Simulation summary

compound & space group & case & theory & remark & result & experiment \\
\hline
HfTiCo2W2 & #44 & - & HSE06 & - & density of states within about 0.2 eV of the Fermi level 0.665 states/eV per atom; shear modulus (Hill average) 87.82 GPa; Young's modulus (Hill average) 232.5 GPa; Poisson's ratio (Hill average) 0.324; longitudinal speed of sound in a polycrystal 5.081 km/s; transverse speed of sound in a polycrystal 2.593 km/s & - \\
Sc2Rh4CuPtB2 & #139 & - & r2SCAN+SOC & - & density of states within about 0.4 eV of the Fermi level 0.370 states/eV per atom & - \\
VSe2 & P63mc & - & LDA & - & net moment 0.12 μB/atom & - \\
WPt2Cu & #47 & - & PET-OMat-S (machine-learned potential) & - & shear modulus (Hill average) 105.3 GPa; Young's modulus (Hill average) 275.0 GPa; Poisson's ratio (Hill average) 0.306; longitudinal speed of sound in a polycrystal 4.576 km/s; transverse speed of sound in a polycrystal 2.420 km/s; elastic Debye temperature 328.6 K & - \\
Cd7ZnTe8 & P3m1 & - & SG4 & - & mean electron mass 0.07 m_e & - \\
Hf4InGeN2 & #187 & - & BEEF-vdW & - & energy of formation -1.01 eV/atom & - \\
HfZrS2Te2 & P-3m1 & +1.5% biaxial strain in the (0001) plane & vdW-DF & - & theoretical band gap 0.00 eV & - \\
As4O2SeS3 & P1 & - & HSE06+D3(BJ) & - & theoretical band gap 1.57 eV & - \\
MgCdSi2As4 & #82 & +2.4% uniaxial strain along [110] & PET-MAD-S 1.6 (machine-learned potential) & - & energy relative to the unstrained cell 3.359 meV/atom; uniaxial stress, positive in tension 1.819 GPa & - \\
SrAg4 & #139 & - & GGA-PBEsol & - & density of states within about 0.2 eV of the Fermi level 0.333 states/eV per atom; Drude plasma energy (mean over directions) 5.800 eV; Drude plasma energy (in the basal plane) 5.900 eV; Drude plasma energy (along c) 5.596 eV; resistivity times mean free path, ρλ (mean over directions) 13.68 10⁻¹⁶ Ω m²; resistivity times mean free path, ρλ (in the basal plane) 13.04 10⁻¹⁶ Ω m² & - \\
BaNbSbO6 & #8 & - & mBEEF & doubtful & mean electron mass 4.45 m_e & - \\
RbF2 & I4/mmm & +3% uniaxial strain along [100], other dimensions held & SevenNet-l3i5 (machine-learned potential) & without LO-TO splitting & top optical phonon 429 cm-1 & - \\
Sr3Sc4O9 & #166 & - & SevenNet-0 (machine-learned potential) & - & shear modulus (Hill average) 59.41 GPa; Young's modulus (Hill average) 153.2 GPa; elastic constant C11 212.8 GPa; elastic constant C12 74.85 GPa; elastic constant C13 61.62 GPa; elastic constant C33 273.2 GPa & - \\
WRu3Al2 & P4/mmm & -2% biaxial strain in the (100) plane & r²SCAN & - & lowest optical phonon at the zone centre (negative if imaginary) 111.4 cm⁻¹ & - \\
ZnGe & #12 & - & PET-OMat-S (machine-learned potential) & - & energy of formation 0.13 eV/atom & - \\
ScAuGe & #186 & +0.5% uniaxial strain along [11-20] & GGA-PBEsol & doubtful & electron-phonon coupling constant λ 0.257; electrons' mean free path at 300 K 49.71 nm & - \\
MgZnGe2P4 & #82 & - & optPBE-vdW & - & hole mass (harmonic mean over directions) 0.222 m_e & - \\
Au2CdHfSe2Te2 & #42 & on the lattice of Ag2CdHfSe2Te2 & DD-PBE0 & - & theoretical band gap 0.78 eV & - \\
β-beryllia & - & - & r²SCAN & - & energy of formation -2.96 eV/atom & BeO (P63mc): formation enthalpy = -611 kJ/mol (298 K) \\
HfNb2N & #129 & - & GGA-PBEsol & - & volume 14.7 Å³/atom & - \\
silicon dioxide & #62 & - & GGA-PBEsol & - & volume 8.5 Å³/atom & SiO2 (P3121): volume = 12.62 Å³/atom (diffraction) \\
Au2Cd3 & #164 & - & PET-OMat-S (machine-learned potential) & - & bulk modulus 69 GPa & - \\
Li2In2S3Se & C2 & - & mTASK & - & theoretical band gap 3.83 eV & - \\
GeAl2ZrO6 & #164 & - & r2SCAN+rVV10 & - & energy of formation -2.69 eV/atom & - \\
ScAgZnAl & #216 & - & HSE06 & without LO-TO splitting & top optical phonon 238 cm-1 & - \\
NbIr3 & #221 & +3% uniaxial strain along [110], other dimensions held & GGA-PBEsol & without LO-TO splitting & top optical phonon 171 cm-1 & - \\
wurtzite aluminium phosphide & #186 & +1.6% biaxial strain in the (0001) plane & PET-OMat-S (machine-learned potential) & - & volume 21.4 Å³/atom & - \\
NiTi martensite & - & - & r²SCAN & without LO-TO splitting & top optical phonon 257 cm-1 & - \\
Cd3HgSe4 & #160 & - & HSE06 & - & lowest optical phonon at the zone centre (negative if imaginary) 23.90 cm⁻¹ & - \\
AuSnSb & #216 & - & r²SCAN & - & density of states within about 0.2 eV of the Fermi level 0.333 states/eV per atom; mean Fermi velocity 6.211 10⁵ m/s & - \\
SnGe3 & #160 & - & PET-MAD-S 1.6 (machine-learned potential) & without LO-TO splitting & top optical phonon 273 cm-1 & - \\
Ta3Al5 & #42 & - & GGA-PBEsol & - & bulk modulus 137 GPa & - \\